Simulation summary

r2SCAN+D3 run on α-SnSe (Pnma) finished: elastic constant C33 = 30.5 GPa, elastic constant C44 = 34.7 GPa, elastic constant C66 = 18.6 GPa
r2SCANh run on CaB6 (Pm-3m) finished: elastic constant C33 = 461 GPa, elastic constant C44 = 46.8 GPa, elastic constant C66 = 46.8 GPa
SCAN run on hexagonal Ti₃SiC₂ (titanium silicocarbide) (P6₃/mmc, no. 194) finished: elastic constant C33 = 381 GPa, elastic constant C44 = 159 GPa, elastic constant C66 = 150 GPa
GGA-PBEsol run on delta3-molybdenum mononitride finished: elastic constant C33 = 796 GPa, elastic constant C44 = 287 GPa, elastic constant C66 = 188 GPa
HSEsol run on hcp technetium (P6₃/mmc, no. 194) finished: elastic constant C33 = 652 GPa, elastic constant C44 = 103 GPa, elastic constant C66 = 146 GPa
r2SCAN+D4 run on perovskite potassium trifluorozincate (Pm3̄m, no. 221) finished: elastic constant C33 = 148 GPa, elastic constant C44 = 37.1 GPa, elastic constant C66 = 37.1 GPa [measured: C44 = 38.1 GPa]
r2SCAN+D3 run on hexagonal Cs₂W₃O₉(TeO₃) (P6₃, no. 173) finished: elastic constant C33 = 55.3 GPa, elastic constant C44 = 22.4 GPa, elastic constant C66 = 49.4 GPa
optB86b-vdW run on rock-salt RbCl (Fm-3m) finished: elastic constant C33 = 44.5 GPa, elastic constant C44 = 4.3 GPa, elastic constant C66 = 4.3 GPa [measured: C44 = 4.78 GPa (300 K)]